1. C49 TiSi$_2$, W$_\text{Ti}$, 1 in 10: DFT-r2SCAN lattice constant a 3.516 Å, unit-cell parameter b 13.51 Å, lattice parameter c 3.571 Å, average of the 10 shortest interatomic distances from the doping site 2.668 Å, lattice volume change on a per-atom basis -0.429 %
2. Ca$_3$Au [Pnma, #62]: DFT-r2SCAN lattice constant a 7.768 Å, unit-cell parameter b 10.02 Å, lattice parameter c 6.803 Å, crystal density 3.979 g/cc, ⟨d$_{NN}$⟩ 3.004 Å, shortest interatomic distance 2.959 Å [lab value: a = 7.795, b = 10, c = 6.78 Å (diffraction, on the paper's own axes)]
3. B1 PbS: DFT-PBE lattice constant a 6.013 Å [lab value: a = 5.94 Å (cubic)]
4. HfZr$_3$O$_8$ [Pmm2, #25]: DFT (LDA) lattice constant a 3.554 Å, unit-cell parameter b 7.107 Å, lattice parameter c 5.104 Å
5. TiS$_3$ [P2$_1$/m, #11], Sc$_\text{Ti}$, 12.5% Sc: r2SCAN+D3(BJ) lattice constant a 4.999 Å, unit-cell parameter b 3.399 Å, lattice parameter c 8.848 Å, average of the 8 shortest interatomic distances from the doping site 2.625 Å, lattice volume change on a per-atom basis 1.460 %
6. Sr2AlNbO6 [P4/mmm]: DFT-r2SCAN lattice constant a 3.932 Å, lattice parameter c 7.792 Å, crystal density 5.392 g/cc, ⟨d$_{NN}$⟩ 2.083 Å, mean separation ⟨d⟩ between niobium and its 6 closest neighbors 1.962 Å
7. NaCl-type ScC: DFT-PBE lattice constant a 4.682 Å, crystal density 3.686 g/cc, ⟨d$_{NN}$⟩ 2.341 Å, mean separation ⟨d⟩ between carbon and its 6 closest neighbors 2.341 Å [lab value: density 3.59 g/cm³]
8. HfZr$_4$Ti$_2$N$_7$ [Cm, #8]: DFT-r2SCAN lattice constant a 13.85 Å, unit-cell parameter b 3.174 Å, lattice parameter c 7.785 Å, lattice parameter β (conventional cell) 112.2 deg
9. HfTi$_3$N$_4$ [Pmmm, #47], P$_\text{N}$ (site 2 of 3), 6.25% P: DFT-PBEsol lattice constant a 3.060 Å, unit-cell parameter b 4.376 Å, lattice parameter c 6.137 Å, average of the 6 shortest interatomic distances from the doping site 2.336 Å, lattice volume change on a per-atom basis 3.823 %
10. Li$_2$SrHfGe$_2$ [P$\bar{6}$2m, #189]: DFT-PBE lattice constant a 6.929 Å, lattice parameter c 8.879 Å
11. Al$_4$NAs$_2$Sb [Pmm2, #25], P$_\text{As}$ (site 1 of 2), 1 in 8: DFT-r2SCAN lattice constant a 3.861 Å, unit-cell parameter b 3.885 Å, lattice parameter c 10.68 Å, average of the 4 shortest interatomic distances from the doping site 2.363 Å, lattice volume change on a per-atom basis -0.686 %
12. Na2Mn2PAs [P4mm], O substituting for P, 1 in 4: DFT-PBEsol lattice constant a 3.695 Å, lattice parameter c 7.484 Å, average of the 4 shortest interatomic distances from the doping site 1.957 Å, lattice volume change on a per-atom basis 1.136 %
13. GeSi4C [P3m1], Bi substituting for Ge, under -2% of biaxial strain in the (0001) plane (on the ordered crystal's own axes), 1 in 4: DFT-PBEsol lattice constant a 3.540 Å, lattice parameter c 9.340 Å, average of the 4 shortest interatomic distances from the doping site 2.606 Å, lattice volume change on a per-atom basis 2.047 %
14. rock-salt SrO [Fm-3m]: DFT-PBE lattice constant a 5.196 Å, crystal density 4.908 g/cc, ⟨d$_{NN}$⟩ 2.598 Å, mean separation ⟨d⟩ between strontium and its 6 closest neighbors 2.598 Å [lab value: a = 5.14 Å (rock salt, 298 K), density 4.99 g/cm³ (rock salt, 300 K, X-ray density)]
15. In8PSb7 [P1]: DFT-PBEsol lattice constant a 4.566 Å, unit-cell parameter b 7.885 Å, lattice parameter c 15.75 Å
16. CdS [Imm2, #44], As$_\text{S}$, under +0.75% of biaxial strain in the (110) plane, 25% As: DFT-PBEsol lattice constant a 4.163 Å, unit-cell parameter b 4.155 Å, lattice parameter c 5.877 Å, average of the 4 shortest interatomic distances from the doping site 2.581 Å, lattice volume change on a per-atom basis 1.657 %
17. CsGaRe$_2$O$_6$ [P4/mmm, #123], N$_\text{O}$ (4-fold site), 8.33% N: DFT-PBEsol lattice constant a 5.921 Å, lattice parameter c 3.801 Å, average of the 2 shortest interatomic distances from the doping site 1.850 Å, lattice volume change on a per-atom basis -0.021 %
18. HgCr$_2$S$_4$ [I4$_1$/amd, #141], Cu$_\text{Hg}$, 1 in 4: DFT-PBEsol lattice constant a 7.095 Å, lattice parameter c 10.07 Å, average of the 4 shortest interatomic distances from the doping site 2.293 Å, lattice volume change on a per-atom basis -3.452 %
19. Hf$_3$ZrO$_8$ [P$\bar{4}$m2, #115], Bi$_\text{Hf}$ (site 1 of 2), 8.33% Bi: DFT-PBEsol lattice constant a 3.578 Å, lattice parameter c 10.36 Å, average of the 4 shortest interatomic distances from the doping site 2.196 Å, lattice volume change on a per-atom basis 1.706 %
20. ScGaN$_2$ [Pmmn, #59]: DFT-PBE lattice constant a 3.114 Å, unit-cell parameter b 4.490 Å, lattice parameter c 6.116 Å, crystal density 5.542 g/cc, ⟨d$_{NN}$⟩ 2.154 Å, shortest interatomic distance 2.115 Å
21. InAlPSb [R3m, #160]: DFT-PBE lattice constant a 4.314 Å, lattice parameter c 21.00 Å, crystal density 4.334 g/cc, ⟨d$_{NN}$⟩ 2.510 Å, mean separation ⟨d⟩ between antimony and its 4 closest neighbors 2.712 Å
22. SnSi$_3$ [R3, #146], Al$_\text{Sn}$ (site 3 of 3), 1 in 6: DFT-PBE lattice constant a 6.958 Å, lattice parameter c 20.06 Å, average of the 4 shortest interatomic distances from the doping site 2.528 Å, lattice volume change on a per-atom basis -1.617 %
23. LiAg$_3$Cl$_4$ [C2/m, #12]: DFT-PBE lattice constant a 12.97 Å, unit-cell parameter b 3.879 Å, lattice parameter c 6.804 Å, crystal density 4.653 g/cc, ⟨d$_{NN}$⟩ 2.708 Å, lattice parameter β (conventional cell) 100.1 deg
24. TiCu [P$\bar{6}$m2, #187]: DFT-PBE lattice constant a 2.709 Å, lattice parameter c 4.566 Å, crystal density 6.377 g/cc, ⟨d$_{NN}$⟩ 2.709 Å, shortest interatomic distance 2.709 Å [lab value: TiCu (amorphous): density 6.25 g/cm³]
25. Cs$_2$Te$_3$ [Cmc2$_1$, #36]: DFT-PBE lattice constant a 8.638 Å, unit-cell parameter b 12.56 Å, lattice parameter c 8.738 Å, crystal density 4.545 g/cc, ⟨d$_{NN}$⟩ 3.251 Å, mean nearest-neighbour distance of Te 2.834 Å
26. LiCuBr2 [Pmn21]: DFT-PBEsol lattice constant a 4.024 Å, unit-cell parameter b 6.959 Å, lattice parameter c 6.577 Å, crystal density 4.152 g/cc, ⟨d$_{NN}$⟩ 2.441 Å, shortest interatomic distance 2.423 Å
27. AgCu$_5$Sn$_2$ [Pmm2, #25]: DFT-r2SCAN lattice constant a 4.320 Å, unit-cell parameter b 5.751 Å, lattice parameter c 4.801 Å
28. Ga$_3$PAs$_2$ [P3m1, #156], Se$_\text{As}$ (site 3 of 4), 8.33% Se: DFT (LDA) lattice constant a 3.945 Å, lattice parameter c 19.13 Å, average of the 4 shortest interatomic distances from the doping site 2.515 Å, lattice volume change on a per-atom basis 1.156 %
29. Mg$_2$SnBr$_6$ [C2/m, #12]: PBE+D3(BJ) lattice constant a 21.11 Å, unit-cell parameter b 3.919 Å, lattice parameter c 6.288 Å, crystal density 4.132 g/cc, ⟨d$_{NN}$⟩ 2.716 Å, lattice parameter β (conventional cell) 91.77 deg
30. InGaSeTe [P3m1, #156]: PBE+D3(BJ) lattice constant a 4.063 Å, lattice parameter c 16.56 Å, crystal density 5.488 g/cc, ⟨d$_{NN}$⟩ 2.647 Å, average layer-to-layer distance 8.280 Å
31. Ag$_4$BrI$_3$ [P3m1, #156], Se$_\text{I}$ (site 1 of 3), 1 in 12: DFT-PBEsol lattice constant a 4.468 Å, lattice parameter c 14.68 Å, average of the 4 shortest interatomic distances from the doping site 2.512 Å, lattice volume change on a per-atom basis -2.038 %
32. wurtzite ZnS [P63mc]: DFT-PBE lattice constant a 3.848 Å, lattice parameter c 6.310 Å [lab value: a = 3.811, c = 6.234 Å (wurtzite, artificial material, X-ray diffraction)]